{"formula": "triclinic C₈H₁₂O₄", "sg": "P-1", "case": "pressure: 2 GPa", "xc": "HSE06+D3(BJ)", "calculated smallest direct gap [eV]": 5.030, "hole mass (harmonic mean over directions) [m_e]": 2.080}
{"formula": "Ba2TlSbO6", "sg": "Fm-3m", "case": "-4.5% biaxial strain in the (001) plane", "xc": "LDA (VWN)", "calculated smallest direct gap [eV]": 0.328}
{"formula": "monoclinic Ba₂LaNbO₆", "sg": "C2/m", "case": "under +4.5% shear between [010] and [100]", "xc": "HSE06", "calculated smallest direct gap [eV]": 4.724, "energy relative to the unstrained cell [meV/atom]": 3.618, "shear stress [GPa]": 1.805}
{"formula": "CeNF", "sg": "R-3m", "case": "+3.6% shear strain between [1-100] and [0001]", "xc": "HLE16", "calculated smallest direct gap [eV]": 0.661}
{"formula": "tetragonal Ga₂BP₂As", "sg": "I-4m2", "xc": "MS2", "calculated smallest direct gap [eV]": 0.901}
{"formula": "InBiSe2", "sg": "R3m", "case": "+1.5% uniaxial strain along [1-100]", "xc": "DSH", "remark": "doubtful: the k-points may have missed a band edge, or a crossing of bands", "calculated smallest direct gap [eV]": 0.585}
{"formula": "SrMgSi", "sg": "Pnma", "case": "+2% uniaxial strain along [100]", "xc": "r2SCAN", "calculated smallest direct gap [eV]": 0.291}
{"formula": "monoclinic Sr₂Ca₂MgCdP₄", "sg": "Cm", "case": "+1% uniaxial deformation along [100]", "xc": "evGW0@PBEsol", "calculated smallest direct gap [eV]": 2.068}
{"formula": "monoclinic Bi₂Sb₄SeTe₈", "sg": "Cm", "case": "under biaxial strain of +3.6% in the (001) plane", "xc": "LDA", "remark": "doubtful: the gap is so narrow that the bands may be crossed or inverted", "calculated smallest direct gap [eV]": 0.102}
{"formula": "orthorhombic Bi₃InS₆", "sg": "Cmc2₁", "xc": "PBEsol", "calculated smallest direct gap [eV]": 1.548}
{"formula": "trigonal PbGeSO₆", "sg": "P312", "xc": "HSE06", "calculated smallest direct gap [eV]": 4.818, "hole mass (harmonic mean over directions) [m_e]": 0.561}
{"formula": "AuCl3", "sg": "P21/c", "case": "+4.5% shear strain between [001] and [010]", "xc": "GW (G0W0 from r2SCAN)", "calculated smallest direct gap [eV]": 3.232, "median energy of the optical transitions [eV]": 7.755}
{"formula": "tetragonal perovskite NaTaO₃", "xc": "r2SCAN", "calculated smallest direct gap [eV]": 3.148, "measured": "NaTaO3 (orthorhombic perovskite, Pnma): band gap = 4.0 eV"}
{"formula": "orthorhombic Ag₂PdO₂", "sg": "Immm", "case": "under biaxial strain of +1% in the (010) plane", "xc": "r2SCAN+rVV10", "calculated smallest direct gap [eV]": 1.158}
{"formula": "cubic Cu₂O", "sg": "Fd-3m", "xc": "PBEsol", "calculated smallest direct gap [eV]": 1.088, "measured": "Cu2O (cuprite, Pn-3m): band gap = 2.17 eV (single crystal, 1.2 K, optical absorption)"}
{"formula": "rhombohedral SrB₂PtO₆", "sg": "R-3", "xc": "BEEF-vdW", "calculated smallest direct gap [eV]": 2.323}
{"formula": "tetragonal Lu₂SnTe", "sg": "I-42d", "case": "using the In₂SnTe cell parameters", "xc": "WC", "calculated smallest direct gap [eV]": 0.196}
{"formula": "NaBa4Ta3O12", "sg": "Im-3m", "case": "+4.5% shear strain between [110] and [001]", "xc": "HSE06", "calculated smallest direct gap [eV]": 4.490, "energy relative to the unstrained cell [meV/atom]": 7.401, "shear stress [GPa]": 3.725}
{"formula": "tetragonal Na₂O₈IBr", "sg": "I-4m2", "xc": "TPSS", "calculated smallest direct gap [eV]": 2.466}
{"formula": "In3AlN4", "sg": "Cm", "xc": "BLYP+D3", "calculated smallest direct gap [eV]": 0.350}
{"formula": "zinc-blende CdSe", "sg": "F-43m", "case": "+2.4% biaxial strain in the (110) plane, other dimensions held", "xc": "HSE06", "calculated smallest direct gap [eV]": 1.307, "hole mass (harmonic mean over directions) [m_e]": 0.275, "energy relative to the unstrained cell [meV/atom]": 10.81, "mean in-plane stress, positive in tension [GPa]": 2.507, "measured": "unstrained CdSe (P63mc): hole mass = 0.6 m_e (density-of-states); unstrained CdSe (sphalerite, F-43m): band gap = 1.7 eV (300 K, direct)"}
{"formula": "trigonal Ge₂As₂Te₅", "sg": "P-3m1", "case": "+1% uniaxial deformation along [0001]", "xc": "r2SCAN+rVV10", "calculated smallest direct gap [eV]": 0.432}
{"formula": "rhombohedral Ge₇SSe₅Te", "sg": "R3m", "xc": "r2SCAN", "calculated smallest direct gap [eV]": 0.707}
{"formula": "monoclinic Bi₂WO₆", "sg": "C2/m", "case": "[010] axis strained by -4.5%, remaining dimensions unchanged", "xc": "HSE06", "calculated smallest direct gap [eV]": 3.183}